Calculated properties

crystal & space group & case & functional & remark & result & experimental value \\
\hline
orthorhombic TiTaCu6 intermetallic & Pmm2, orthorhombic & - & AM05 & - & enthalpy of formation -0.01 eV atom⁻¹ & - \\
tetragonal Cd2SiO4 & I-42d, tetragonal & - & PET-OMat-S (machine-learned potential) & - & mean atomic volume 14.4 Å3/atom & - \\
monoclinic potassium sodium manganese oxide (KNa7Mn2O6) & C2/m, monoclinic & - & PBE+U & - & mean atomic volume 17.0 Å3/atom & - \\
NaCl-type LiI & - & (001) plane strained biaxially by -1% & HSE06@PBE & - & calculated energy band gap 5.24 eV & unstrained LiI (rock salt, Fm-3m): band gap 6.1 eV (mostly low-temperature values) \\
InBNSb & P3m1 & +1.2% biaxial strain in the (0001) plane & PBEsol & - & minimum optical phonon frequency ω_min at the Γ point (imaginary modes negative) 61.23 cm-1 & - \\
monoclinic yttrium scandium indium nitride (YSc4InN6) & C2/m, monoclinic & - & rSCAN & doubtful: it includes the strain energy of another functional's geometry & enthalpy of formation -1.77 eV atom⁻¹ & - \\
α-GaN & - & - & LDA & without LO-TO splitting & maximum zone-center phonon frequency (no LO-TO splitting) 698 cm-1 & highest zone-centre phonon 692 cm⁻¹ (300 K, inelastic x-ray scattering) \\
tetragonal tin magnesium oxide (Sn5MgO6) & P4mm, tetragonal & biaxially strained by +1.6% in the (001) plane, cell otherwise fixed & PBE0@PBE & - & calculated min. direct gap 2.734 eV & - \\
monoclinic iron cobalt platinum boride (FeCoPt2B4) & Pm, monoclinic & (100) plane strained biaxially by +0.8% & MACE-MPA-0 (machine-learned potential) & doubtful: it relaxed to a cell whose proportions differ from the given one's by over 8% & strain energy per atom 0.838 meV/atom; mean in-plane stress σ_∥ (positive = tensile) 1.673 GPa & - \\
tetragonal potassium copper vanadium nitride (KCuVN2) & P-4m2, tetragonal & [110] axis strained uniaxially by +2% & r2SCAN & - & calculated energy band gap 0.00 eV & - \\
1T-LiVS2 & - & - & PBE & not the ground state & enthalpy of formation -1.11 eV atom⁻¹ & - \\
rhombohedral zirconium tantalum niobium nitride (ZrTa2Nb2N5) & R-3m, rhombohedral & - & PET-OMat-S (machine-learned potential) & - & bulk modulus B_0 282 GPa & - \\
tetragonal BaTiO3 & - & under an applied pressure of 4 GPa & PBEsol+U & doubtful; without LO-TO splitting & maximum zone-center phonon frequency (no LO-TO splitting) 496 cm-1 & BaTiO3 (P4mm) at ambient pressure: highest zone-centre phonon 515 cm⁻¹ (single crystal, Raman) \\
rhombohedral GeSi4C5 & R3m, rhombohedral & - & PBE & - & mean atomic volume 10.8 Å3/atom & - \\
monoclinic hafnium zirconium tantalum oxide (HfZrTa2O8) & Pm, monoclinic & - & MACE-MPA-0 (machine-learned potential) & - & mean atomic volume 11.1 Å3/atom & - \\
orthorhombic RuIrGeSi & Pmn2_1, orthorhombic & - & SevenNet-0 (machine-learned potential) & - & minimum optical phonon frequency ω_min at the Γ point (imaginary modes negative) 69.01 cm-1 & - \\
copper tungsten sulfide (Cu2WS4) & - & 2D form, in-plane uniaxial ε = +4%, ⊥ shortest lattice translation, other dimensions kept constant & HSE06 & - & E_vac − E_CBM 4.00 eV & - \\
hexagonal Nb4C2PS & P-6m2, hexagonal & - & SCAN & - & density of states N(E) averaged over approximately E_F ± 0.2 eV 0.401 states/eV per atom & - \\
cubic Si7C & P-43m, cubic & - & PBE & - & density of states N(E) averaged over approximately E_F ± 0.2 eV 0.049 states/eV per atom & - \\
trigonal InAlNSb & P3m1, trigonal & - & PBEsol & - & mean atomic volume 21.4 Å3/atom & - \\
tetragonal lead titanium tin oxide (Pb2TiSnO6) & P4/mmm, tetragonal & - & PBEsol & - & mean atomic volume 12.8 Å3/atom & - \\
cubic CsPbBr3 & Pm-3m & +1.8% shear strain between [001] and [110] & HSE06@PBE & - & calculated energy band gap 1.95 eV & - \\
HfTiGe2 & R-3m & - & PBE & - & minimum optical phonon frequency ω_min at the Γ point (imaginary modes negative) 147.1 cm-1 & - \\
rhombohedral magnesium indium aluminum oxide (MgInAlO4) & R3m, rhombohedral & [0001] axis strained uniaxially by -1.2% & LDA & - & calculated min. direct gap 2.809 eV & - \\